Calculated properties

crystal  space group  system  functional  remark  result  measured
FePt (iron platinum)  C2/m  (100) facet, film thickness 4.3 Å  GGA-PBEsol  -  net magnetic moment μ 1.71 μ_B/atom  -
InGa3N2As2(11-20)  P3m1  film thickness 7.2 Å  TM  -  EA 4.28 eV  -
ordered Hg0.25Zn0.75Se  P3m1  Ga-for-Hg substitution, 1/4 substitution  optPBE-vdW  doubtful: it includes the strain energy of another functional's geometry  energy of substitution -0.49 eV  -
Rh3Sn4(10-11)  R-3m  film thickness 10.5 Å  r²SCAN  -  γ_surf 1.01 J m-2  -
SrCaPd4Sn2  P-6m2  Na-for-Ca substitution, 1/4 substitution  BEEF-vdW  -  DOS within ~0.4 eV of EF 0.497 states/eV per atom  -
SnSi5C6  Pmm2  neutral Si-on-C antisite defect (site 1 of 4), pure-element reservoirs, 48-atom supercell  SevenNet-l3i5 (machine-learned potential)  -  formation energy E_f 2.12 eV  -
ZnS (zinc sulphide)  Cm  Re-for-Zn substitution (site 3 of 5), 1/15 substitution  HSE  doubtful: a missing or small moment may come from starting with too little spin, or none  theoretical widest DOS gap near the Fermi level EF 1.121 eV; theoretical HOMO-LUMO energy gap ΔEHL 0.000 eV; total magnetic moment per cell 1 μ_B; maximum spin magnetic moment on a single atom 0.626 μ_B  undoped ZnS (β (cubic)): band gap 3.6 eV (direct)
Cd3HgZnS5(11-20)  R3m  film thickness 8.1 Å  r²SCAN+D3(BJ)-ATM  -  theoretical minimum direct energy gap 1.862 eV  -
Tl2Cu2SnSe4(110)  Fmm2  film thickness 8.0 Å  HISS  -  IP 6.23 eV  -
HgTlCl  -  (100) film, film thickness ~9 Å, plane indexed on the ordered lattice, I replacing the outermost Cl atoms  SCAN+rVV10  -  EA 4.09 eV  -
HfTiSSe3  Pm  sheet, 1 layer  r²SCAN+D3(BJ)  -  average nearest-neighbour interatomic distance 2.523 Å; thickness between the outermost atoms 3.159 Å; lattice constant a 3.629 Å; lattice constant b 6.273 Å  -
YF3 (yttrium trifluoride)  Pm-3m  -  optB88-vdW  -  volume 20.7 A^3/atom  YF3 (Pnma): volume 11.96 Å³/atom (diffraction)
wurtzite-derived Mg2SbN3(110)  Cmc21  film thickness 15.4 Å  GGA-PBEsol  -  EA 4.30 eV  -
MgZrRuRh  P4mm  neutral Ru-on-Mg antisite, 32-atom cell  HSE  -  DOS within ~0.4 eV of EF 0.333 states/eV per atom  -
CsHSe(110)  P21/m  film thickness 10.8 Å  N12-SX  doubtful: it includes the strain energy of another functional's geometry  γ_surf 0.07 J m-2  -
SrMgNiGa(11-20)  R3m  film thickness 4.2 Å  GGA-PBEsol  doubtful  DOS within ~0.2 eV of EF 0.872 states/eV per atom  -
HPbOI  C2/m  sheet, thickness of 3 layers  HISS  -  IP 6.50 eV  -
SrIrSi(001)  P213  film thickness 6.4 Å  r²SCAN  -  DOS within ~0.2 eV of EF 0.399 states/eV per atom  -
MnPd14Ga  P4/mmm  -  GGA-PBEsol  -  lattice constant a 5.481 Å; c-axis lattice parameter 7.688 Å  -
SnHfSe3  P21/m  sheet, 1 layer  DFT-LDA  -  EA 5.05 eV  -
Cs2ScAgF6(110)  Fm-3m  film thickness 6.3 Å  GGA-PBEsol  -  EA 3.18 eV  -
RbCoF3 (rubidium cobalt fluoride)  P4/mmm  -  GGA-PBEsol  -  lattice constant a 4.060 Å; c-axis lattice parameter 4.119 Å  -
Al2Te5  C2/m  sheet, number of layers: 1  rVV10  -  cleavage energy 0.35 J m-2  -
Ga6P5As  P31m  -  HISS  -  theoretical widest DOS gap near the Fermi level EF 2.406 eV; theoretical HOMO-LUMO energy gap ΔEHL 2.406 eV  -
MgMnGe  -  (100) film, ca. 8 Å thick, outermost magnesium exchanged for zinc  r²SCAN  -  net magnetic moment μ 1.06 μ_B/atom  -
Ti4CoBi2(101)  I4/mcm  film thickness 8.7 Å  GGA-PBEsol  -  average nearest-neighbour interatomic distance 2.506 Å; slab thickness d between the centres of the outermost atoms 7.696 Å; closest atom–atom distance 2.208 Å  -
BeZn6S4Te3  Cm  neutral Be interstitial, 28-atom cell, from the pure elements  r²SCAN  -  formation energy E_f 2.73 eV  -
half-Heusler ZrNiGe  F-43m  (110) surface, 4.1 Å film  HSE  -  theoretical Eg 0.73 eV  -
SrIr2In2  P4/nmm  -  GGA-PBEsol  -  heat of formation -0.19 eV/atom  -
Sc2Co2Si(100)  Immm  film thickness 3.8 Å  MACE-MPA-0 (machine-learned potential)  -  γ_surf 1.62 J m-2  -
NbAu2Zn3(101)  P4/mmm  film thickness 11.1 Å  HISS  -  vacuum work function 4.70 eV  -
Ga4NP2As  P-4m2  S-for-P substitution, 1/8 substitution  r²SCAN  -  energy of substitution 0.10 eV  -